Calculated properties

Calculations on α-aluminum hydride (under uniaxial strain of -2% in the [0001] direction) with PBE (remark: doubtful) yield a harmonic average of the effective mass of holes over crystal directions of 1.770 m_0. With r2SCAN, we obtain for manganese tantalate in P42/mnm (lattice parameters set to MgTa2O6 values) a net magnetic moment μ of 0.6 Bohr magnetons per atom. Measurements on SiO2 (P1) find a density of 2.281 g/cm³ (α-tridymite, triclinic (pseudo-orthorhombic)). Calculations on silica in P1 with PBEsol yield a lattice constant a of 4.951 Å, a lattice parameter b of 7.131 Å, a c-axis lattice parameter of 7.137 Å, a D_calc of 1.913 g/cc, a mean nearest-neighbour distance of 1.631 Å and a shortest center-to-vertex distance in the Si coordination polyhedron of 1.620 Å. With PBE, we obtain for an isolated sheet of carbon (uniaxial strain εyy = +2%, y in-plane and ⊥ shortest lattice vector) a frequency of the lowest Γ-point optical mode (negative values denote imaginary frequencies) of 866.0 cm-1. Calculations on Pd2PtCo3O6 in C2/m (+1.5% (010) biaxial strain, out-of-plane dimension fixed) with PBEsol yield a D(E) averaged from about 0.4 eV below to about 0.4 eV above EF of 0.344 states/eV per atom, an E(ε) − E(0) of 8.571 meV per atom and a direction-averaged in-plane stress σip (positive for tension) of 8.733 GPa. Calculations on hafnium germanate in P-421m with PBEsol yield a c13 of 156.0 GPa, a c33 of 477.4 GPa, a c44 of 117.2 GPa, an isotropic Poisson ratio (VRH) of 0.279, a polycrystalline longitudinal elastic wave velocity vl of 6.862 km s⁻¹ and a transverse elastic wave velocity in the polycrystal of 3.799 km s⁻¹. Experiment gives SnO2 (P42/mnm) a band gap of 3.6 eV (300 K, optical). Calculations on rutile SnO2 in P42/mnm with PBEsol yield a theoretical Eg^dir of 1.136 eV. Measurements on Ca2CuO2Cl2 (I4/mmm) find a volume of 15.99 Å³/atom (diffraction). With PBEsol, we obtain for calcium copper oxychloride in I4/mmm a mean atomic volume of 16 Å³ per atom. With WC, we obtain for CdMnSeTe in R3m (FM) a largest atomic spin magnetic moment of 4.122 μB. When BiFeO3 (perovskite) is measured, the saturation moment per atom is 0.01 μB (in a saturating field, 5 K, weak ferromagnetism of canted antiferromagnet, epitaxial film, SQUID magnetometry). Calculations on bismuth ferrite in R3c ((0001)-layered antiferromagnetic order) with AM05 yield a net magnetic moment μ of 0.0 Bohr magnetons per atom. Calculations on platinum disulfide in Pa-3 with rVV10 yield a transverse elastic wave velocity in the polycrystal of 2.263 km s⁻¹ and a Debye characteristic temperature from elastic data of 290.6 K. With PBE, we obtain for Ti2NiAl5 in P2 (remark: doubtful: it includes the strain energy of another functional's geometry) a ΔEf of -0.2 eV/atom. With LDA, we obtain for Ga3AlN2As2 in Cmm2 a D(E) averaged from about 0.2 eV below to about 0.2 eV above EF of 0.143 states/eV per atom. With PBEsol, we obtain for WCo2Cu in P3m1 a theoretical bandgap energy of 0.0 eV. Calculations on Ti2W2CoCu3 in I4mm with MACE-MPA-0 (machine-learned potential) (remark: without LO-TO splitting) yield a highest phonon wavenumber at q = 0 (without LO–TO splitting) of 239 cm-1. Calculations on zinc silicon nitride in R3m with PET-OMat-S (machine-learned potential) (remark: without LO-TO splitting) yield a highest phonon wavenumber at q = 0 (without LO–TO splitting) of 986 cm-1. Calculations on HfTiGe2Si2 in F222 (under uniaxial strain of -3% in the [100] direction) with PBEsol yield a lattice constant a of 4.834 Å, a lattice parameter b of 8.550 Å, a c-axis lattice parameter of 8.896 Å, a D_calc of 7.728 g/cc, a mean nearest-neighbour distance of 2.619 Å and a shortest center-to-vertex distance in the Ge coordination polyhedron of 2.608 Å. With r2SCAN, we obtain for sodium germanate in Cmc21 (biaxially strained by -3% in the (001) plane) a conduction-band effective mass of 0.44 m_0. Calculations on an isolated sheet of MoSSe (biaxially strained in plane by +0.5%) with GFN1-xTB (tight binding) (remark: without LO-TO splitting) yield a highest phonon wavenumber at q = 0 (without LO–TO splitting) of 374 cm-1. Calculations on VTi3Si8 in Amm2 (lattice parameters set to HfTi3Si8 values) with r2SCAN yield a D(E) averaged from about 0.4 eV below to about 0.4 eV above EF of 0.391 states/eV per atom. Calculations on Co3Au in Pm-3m with EAM (force field) yield a bulk modulus of 174 GPa. With PBE, we obtain for Cu3In in Pm-3m (lattice parameters set to Cu3Ge values) a D(E) averaged from about 0.2 eV below to about 0.2 eV above EF of 0.273 states/eV per atom, an avg. Fermi velocity vF of 12.02 10⁵ m/s, a shear modulus (VRH average) of 55.34 GPa, a modulus of elasticity (Hill average) of 151.1 GPa, a c11 of 220.1 GPa and a c12 of 169.4 GPa. Experimentally, unstrained ErNiSb (F-43m) has a volume of 20.55 Å³/atom (diffraction). With PET-OMat-S (machine-learned potential), we obtain for half-Heusler ErNiSb (biaxially strained by -1.5% in the (001) plane) a mean atomic volume of 20 Å³ per atom. With PBEsol, we obtain for TiNiAl2 in Fm-3m a D(E) averaged from about 0.2 eV below to about 0.2 eV above EF of 1.058 states/eV per atom, an avg. Fermi velocity vF of 2.024 10⁵ m/s and a largest atomic spin magnetic moment of 0.000 μB.